Computed values

Pd₆PtTi in P4/mmm by r²SCAN -> ρλ along the worst axis 11.4 ×10⁻¹⁶ Ω m²
YPS4 in P-1 by r2SCAN+rVV10 -> bandgap pressure coefficient αP -87.7 meV/GPa, computed band-gap deformation potential dE_g/d ln V 1.71 eV, computed hydrostatic deformation potential of the lowest direct gap (dE/d ln V) 2.20 eV, bulk modulus −V(∂P/∂V) 19.6 GPa
S₃SbTl₃ in R3m by r2SCAN+rVV10 -> electron effective mass m* 0.51 m_e; vs experiment: electron mass 0.12 m_e (10 K, from exciton line shapes in wavelength-modulated reflection)
VMoO5 in Cm by r2SCAN+U -> electron density-of-states effective mass 7.2 m_e, effective density of states for electrons at T = 300 K 4.8e+20 cm⁻³, E(next same-spin CB) − E(lowest CB) 0.10 eV, hole mass 3.6 m_e, hole DOS effective mass 6.1 m_e, hole effective density of states (Nv) at 300 K 3.8e+20 cm⁻³
Pb3Se2Br2 in C2/m by r2SCAN+rVV10 -> energy separation between the two highest valence bands 0.66 eV
CGe₃Nb₅ in P6₃/mcm by r²SCAN -> volume-normalised absorption cross-section of a small spherical particle in water over 400–700 nm 13 μm²/μm³, volume-normalised absorption cross-section of a small spherical particle in water over 700–1350 nm 4.6 μm²/μm³
C18H11IN2O in P-1 by r2SCAN+rVV10 -> electron effective mass along a direction 11° from [100] 5.6 m_e, effective electron mass at 15° to the b* axis 14 m_e, electron effective mass in a direction tilted 20 degrees from the c axis 32 m_e
F₆SnVZn in P3̄1c by r2SCAN+U -> electric field gradient Vzz at Zn 1.10 ×10²¹ V/m², η of the EFG at Zn 0.00, abs(CQ) for Zn 3.23 MHz, highest pure quadrupole resonance frequency of zinc 0.970 MHz, electric field gradient Vzz at Sn -1.52 ×10²¹ V/m², η of the EFG at Sn 0.00
GaMoTaTi in P4mm by r²SCAN -> abs(CQ) for Ta 298 MHz, highest pure quadrupole resonance frequency of tantalum 63.9 MHz, electric field gradient Vzz at Mo 7.25 ×10²¹ V/m², η of the EFG at Mo 0.00, abs(CQ) for Mo 3.86 MHz, highest pure quadrupole resonance frequency of molybdenum 1.16 MHz
As₂Co₂NSr₂ in C2/m by r²SCAN -> shortest Co–N bond length 1.78 Å, shortest Co–As bond length 2.40 Å, shortest Sr–N bond length 2.72 Å
Br₆CuMn₂ in Ibam by r2SCAN+U+rVV10 -> Cu 3d orbital occupancy per atom 9.5, DOS-weighted average of E − E_VBM over occupied Cu 3d states -2.08 eV, Mn 3d orbital occupancy per atom 5.2, DOS-weighted average of E − E_VBM over occupied Mn 3d states -3.30 eV, Br 4p orbital occupancy per atom 5.5, DOS-weighted average of E − E_VBM over occupied Br 4p states -2.08 eV
I₄LiPt in P2₁/c by r2SCAN+rVV10 -> shortest Pt–I bond length 2.67 Å, shortest Li–I bond length 2.87 Å
Ca₂GeRh₂ in Fdd2 by r²SCAN -> shortest Rh–Ge bond length 2.40 Å, shortest Ca–Rh bond length 2.98 Å
BaHfN₄W in P2₁/m by r²SCAN -> electron density-of-states effective mass 3.1 m_e, effective density of states for electrons at T = 300 K 1.4e+20 cm⁻³, energy separation between the two lowest conduction bands 0.11 eV, hole mass 1.6 m_e, hole DOS effective mass 5.1 m_e, hole effective density of states (Nv) at 300 K 2.9e+20 cm⁻³
Cl₅K₂La in Pnma by HSE06 -> computed direct band gap 6.30 eV, bandgap calculated with spin–orbit coupling (SOC) 6.17 eV
Ge₂Ir₂U in P4/nmm by r²SCAN -> average Bader volume of U 20.4 Å³, average Bader volume of Ir 21.0 Å³, average Bader volume of Ge 13.7 Å³